Simulation summary

| Crystal | Symmetry | Case | Method | Result | experiment |
|---|---|---|---|---|---|
| Al4PAs3 | R3m | Se substituting for P, 1 in 4 | r2SCAN | lattice constant a 3.993 Å; lattice parameter c 38.85 Å; average bond length at the dopant site (4 nearest neighbors) 2.551 Å; volume change per atom 0.452 % | - |
| B3As2Sb | P3m1 | selenium dopant on an arsenic site (SeAs) (site 1 of 2), 1-in-8 replacement | r2SCAN | lattice constant a 3.519 Å; lattice parameter c 8.557 Å; average bond length at the dopant site (4 nearest neighbors) 2.196 Å; volume change per atom 0.659 % | - |
| ordered Mg0.5Cd0.5S | R-3m | - | r2SCAN | lattice constant a 3.773 Å; lattice parameter c 18.51 Å | - |
| vacancy-ordered double perovskite Cs2PbCl6 | Fm-3m | - | PBE | lattice constant a 10.80 Å; ρ 3.611 g cm⁻³; mean nearest-neighbour distance 2.847 Å; smallest interatomic separation 2.569 Å | a = 10.44 Å (K2PtCl6 type (J1_1)) |
| Si3C | Imm2 | boron dopant on a silicon site (BSi) (site 1 of 3), B doping level: 1.85% | r2SCAN | lattice constant a 3.366 Å; unit cell dimension b 11.53 Å; lattice parameter c 6.048 Å; mean distance between the dopant and the closest atom 1.730 Å; volume change per atom -1.352 % | - |
| CaCo2P2 | I4/mmm | - | r2SCAN | lattice constant a 3.843 Å; lattice parameter c 9.524 Å | a = 3.858, c = 9.593 Å |
| Ba2H3NO6 | P-62m | strontium dopant on a barium site (SrBa), 1-in-4 replacement | r2SCAN | lattice constant a 6.858 Å; lattice parameter c 3.738 Å; average bond length at the dopant site (15 nearest neighbors) 2.816 Å; volume change per atom -3.765 % | - |
| PdNiGaAs | Pmn21 | platinum dopant on a palladium site (PtPd), 1-in-8 replacement | r2SCAN | lattice constant a 3.497 Å; unit cell dimension b 5.640 Å; lattice parameter c 6.057 Å; average bond length at the dopant site (10 nearest neighbors) 2.680 Å; volume change per atom 0.160 % | - |
| ZnS | P3m1 | Se substituting for S, 1 in 18 | PBE | lattice constant a 3.857 Å; lattice parameter c 6.326 Å; average bond length at the dopant site (4 nearest neighbors) 2.452 Å; volume change per atom 0.869 % | - |
| cotunnite-type calcium hydride | - | - | PBEsol | lattice constant a 5.808 Å; unit cell dimension b 3.532 Å; lattice parameter c 6.682 Å | a = 5.945, b = 3.592, c = 6.805 Å (powder X-ray diffraction, on the paper's own axes) |
| Mo6RuNi | Pm-3 | manganese dopant on a nickel site (MnNi), 1-in-4 replacement | PBEsol | lattice constant a 4.885 Å; average bond length at the dopant site (12 nearest neighbors) 2.731 Å; volume change per atom 0.208 % | - |
| GeSi4C4Sn | P3m1 | - | r2SCAN | lattice constant a 3.315 Å; lattice parameter c 13.88 Å | - |
| Hf2TiVN4 | Cmmm | - | PBEsol | lattice constant a 6.152 Å; unit cell dimension b 8.695 Å; lattice parameter c 3.085 Å | - |
| epsilon-Au3In | - | gallium dopant on an indium site (GaIn), Ga doping level: 12.5% | r2SCAN | lattice constant a 4.680 Å; unit cell dimension b 6.054 Å; lattice parameter c 5.173 Å; average bond length at the dopant site (12 nearest neighbors) 2.929 Å; volume change per atom -0.609 % | - |
| Ti2CN | R-3m | oxygen dopant on a nitrogen site (ON), 1-in-7 replacement | PBEsol | lattice constant a 3.002 Å; lattice parameter c 14.78 Å; average bond length at the dopant site (6 nearest neighbors) 2.183 Å; volume change per atom 0.244 % | - |
| β-silicon nitride | - | aluminum dopant on a silicon site (AlSi), 1-in-12 replacement | PBEsol | lattice constant a 7.672 Å; lattice parameter c 2.923 Å; average bond length at the dopant site (4 nearest neighbors) 1.833 Å; volume change per atom 1.613 % | - |